When CaNb2O6 (space group C2/m) (+1% biaxial strain in the (001) plane, other dimensions held) is calculated with PBEsol, the lowest optical phonon at the zone centre (negative if imaginary) is 131.8 cm⁻¹, the mean electronic relative permittivity is 4.261 and the long-wavelength refractive index (mean over directions) is 2.064. As measured, unstrained CaNb2O6 (Pbcn) has a refractive index of 2.07 (along a, alpha index). When SnO2 (space group Ibam) is calculated with r2SCAN+D3(BJ), the static permittivity is 9. Experimentally, SnO2 (P42/mnm) has a static permittivity of 9 (ceramic). When Ca$_{2}$Pb$_{3}$Bi$_{2}$O$_{2}$ (space group P$\bar{4}$m2, #115) is calculated with PBEsol (remark: without LO-TO splitting), the top optical phonon is 310 cm⁻¹. When VSi2I6 (space group C2/m) is calculated with N12, the hole mass (harmonic mean over directions) is 1.373 m_e and the largest spin moment on one atom is 2.557 μB. We ran PBEsol on Pb$_{4}$Cd$_{2}$Se$_{3}$S$_{3}$ (space group C2, #5) (remark: doubtful: it relaxed to a cell whose proportions differ from the given one's by over 8%) and found that its volume is 25 Å³ per atom. When CSi$_{5}$ (space group Cmc2$_{1}$, #36) is calculated with GFN1-xTB (tight binding), the volume is 19 Å³ per atom. We ran MACE-MPA-0 (machine-learned potential) on MgCu$_{2}$SnOSe$_{3}$ (space group Cm, #8) and found that its bulk modulus is 52 GPa. We ran HSEsol on WOCl$_{4}$ (space group I4, #79) and found that its computed smallest direct gap is 2.949 eV. When Ag$_{2}$Ga$_{2}$S$_{3}$Te (space group C2, #5) (ε$_{biax}$ = -1.5% in the (010) plane) is calculated with PBEsol, the lowest optical phonon at the zone centre (negative if imaginary) is 22.15 cm⁻¹. When Ba$_{3}$ZnO (space group Pm$\bar{3}$m, #221) is calculated with MACE-MPA-0 (machine-learned potential), the volume is 33 Å³ per atom. When RbLiSnCl$_{6}$ (space group P312, #149) is calculated with PET-OMat-S+D3(BJ) (machine-learned potential), the volume is 29 Å³ per atom. When HfSHBr (space group R3m, #160) is calculated with HSE06+D3, the computed band gap is 3.1 eV. When TiNb2Sn (space group Ama2) is calculated with PBEsol+DMFT, the largest lasting moment of a d shell in the paramagnet is 0.306 μB, the largest instantaneous moment of a d shell is 1.768 μB and the mass enhancement of the quasiparticles is 1.202. We ran PBEsol on HfV3Ru4 (space group P4/mmm) and found that its energy of formation is -0.3 eV per atom. When PtNi (space group R$\bar{3}$m, #166) (ε$_{biax}$ = +1% in the (11$\bar{2}$0) plane) is calculated with SevenNet-l3i5 (machine-learned potential), the lowest optical phonon at the zone centre (negative if imaginary) is 127.7 cm⁻¹. We ran HSE06 on CuAgAl$_{2}$Se$_{2}$Te$_{2}$ (space group P1, #1) and found that its energy of formation is -0.6 eV per atom.